Simulation summary

Crystal, Space group, System, Theory, Remark, Result, experiment
orthorhombic Pt3Cs2S2Se2, #42, -1% biaxial strain in the (001) plane, PBEsol, -, harmonic average of the effective mass of holes over crystal directions 1.083 m_0; energy difference ΔE with respect to the unstrained lattice 1.420 meV/atom; ⟨σ∥⟩ (tension positive) -0.808 GPa, -
CuSe, Cmcm, "+2.25% uniaxial strain along [001], other dimensions held", MS2, -, density of states N(E) averaged over approximately EF ± 0.4 eV 0.350 states/eV per atom, -
tetragonal ordered Sc0.5In0.5N, #115, -, PET-OMat-S+D3(BJ) (machine-learned potential), -, VRH shear modulus G 44.41 GPa; aggregate Young's modulus Y (VRH) 119.8 GPa; stiffness matrix element C11 218.8 GPa; stiffness matrix element C12 69.60 GPa; stiffness matrix element C13 110.9 GPa; stiffness matrix element C33 167.3 GPa, -
rutile MoO2, -, +2.4% uniaxial strain along [001], PBE, -, volume per atom 11.7 Å^3/atom, unstrained MoO2 (P42/mnm): volume = 11.02 Å³/atom (diffraction)
TaPtS4, P2/m, on the lattice of TaPtSe4, optB86b-vdW, -, density of states N(E) averaged over approximately EF ± 0.2 eV 0.545 states/eV per atom, -
WMoSe2Te2, P3m1, -2.4% uniaxial strain along [1-100], PBE+D3(BJ), -, softest optical mode frequency at q = 0 (negative if unstable) 29.04 cm^-1, -
Li2MnCl4, Fmmm, -1.5% biaxial strain in the (001) plane, PBEsol, -, calculated VBM–CBM gap 2.46 eV, -
4H-Ge, -, "+3% biaxial strain in the (10-10) plane, other dimensions held", PET-MAD-S 1.6 (machine-learned potential), -, energy difference ΔE with respect to the unstrained lattice 18.10 meV/atom; ⟨σ∥⟩ (tension positive) 3.894 GPa, -
CdSn2ZnO4, Imm2, at 1.5 GPa, r2SCAN+D3(BJ), -, d_max from Zn to its first coordination shell 2.014 Å; (V − V0)/V0 -4.167 %, -
CoFe, Amm2, -, revPBE, -, net magnetic moment μ 2.16 μB per atom, CoFe (Pm-3m): saturation moment per atom = 2.4 μB (nearly complete atomic order)
vacancy-ordered double perovskite SnCs2Cl6, -, -, PBEsol, -, me* 0.55 m_0, -
rhombohedral CrNaSe2, #166, -0.75% uniaxial strain along [1-100], PBEsol, -, net magnetic moment μ 0.75 μB per atom, "unstrained CrNaSe2 (R-3m): saturation moment per atom = 0.75 μB (single crystal, in a saturating field, 2 K, SQUID magnetometry)"
tetragonal VTiHfN3, #107, "+2.4% biaxial strain in the (001) plane, other dimensions held", PBEsol, -, average nearest-neighbour interatomic distance 2.063 Å; smallest first-neighbour distance of titanium 1.995 Å; d_max from Ti to its first coordination shell 2.294 Å, -
trigonal ordered Cd0.5Zn0.5Se, #156, -, Stillinger-Weber (force field), -, stiffness matrix element C44 24.49 GPa; Poisson's ratio from the Hill-averaged bulk and shear moduli 0.286; longitudinal acoustic velocity (polycrystalline average) 4.250 km s⁻¹; polycrystalline shear wave velocity 2.327 km s⁻¹; θD from elastic constants 263.9 K, -
Sr3CoFe2O6, P4/mmm, -, PBE, -, volume per atom 13.5 Å^3/atom, -
orthorhombic Mo2Ti, #69, -, MACE-MPA-0 (machine-learned potential), -, volume per atom 15.8 Å^3/atom, -
YScSi2O7, C2, -, WC, -, calculated VBM–CBM gap 4.69 eV, -
tetragonal PdLi2H4, #139, "+3% biaxial strain in the (001) plane, other dimensions held", PBE, -, total (electronic + ionic) dielectric constant 10.9, -
monoclinic Ta3Hf2C5, #12, -, PBE, -, calculated VBM–CBM gap 0.00 eV, -
PbFCl-type ZrOS, -, -, PBEsol, doubtful, total (electronic + ionic) dielectric constant 21.4, -
monoclinic Nb2TaHfN4, #10, -, PET-OMAD-S (machine-learned potential), -, formation energy -1.36 eV/atom, -
anti-CdCl2-type Cs2O, -, +1.2% biaxial strain in the (0001) plane, r2SCAN, -, lattice strain perpendicular to the (0001) planes -1.544 %, -
cubic ordered Ga0.25Al0.75N, #215, "+2% biaxial strain in the (001) plane, other dimensions held", revPBE, -, calculated minimum vertical band gap 3.089 eV, "Ga0.25Al0.75N (alloy, P63mc): band gap = 5.2 eV (film, doped, 295 K, photoluminescence)"
MgS, F-43m, -, PBEsol+D3(BJ), -, Poisson's ratio from the Hill-averaged bulk and shear moduli 0.360; longitudinal acoustic velocity (polycrystalline average) 6.521 km s⁻¹; polycrystalline shear wave velocity 3.047 km s⁻¹; θD from elastic constants 362.7 K, -